* trigonal AlTaN2 (No. 164): PBE volume 9.8 Å³/atom
* trigonal Zn2MgO3 (No. 156), -3% biaxial strain parallel to (0001): PBEsol (remark: without LO-TO splitting) top optical phonon 656 cm-1
* sphalerite (ZnS), (001) biaxial strain, ε_∥ = +2.4%, ε_⊥ = 0: revPBE mean electron mass 0.17 m_e; vs experiment: unstrained ZnS (zincblende, F-43m): electron mass = 0.3 m_e (298 K)
* tetragonal Cr2BiAgO8 (No. 82): PBEsol volume 12.2 Å³/atom; vs experiment: volume = 12.94 Å³/atom (diffraction)
* orthorhombic WVGeSi3 (No. 38): PET-OMAD-S (machine-learned potential) bulk modulus 188 GPa
* rock-salt NaBr (Fm-3m), +2.4% biaxial strain in the (001) plane: PBE+D3(BJ) volume 26.8 Å³/atom; vs experiment: unstrained NaBr (Fm-3m): volume = 26.65 Å³/atom (305 K, diffraction)
* orthorhombic TaAgS3 (No. 38): LDA energy of formation -0.68 eV/atom
* tetragonal InLi5N2Te (No. 123): PET-OMat-S (machine-learned potential) shear modulus (Hill average) 25.67 GPa, Young's modulus (Hill average) 64.18 GPa, elastic constant C11 59.42 GPa, elastic constant C12 26.86 GPa, elastic constant C13 23.03 GPa, elastic constant C33 144.3 GPa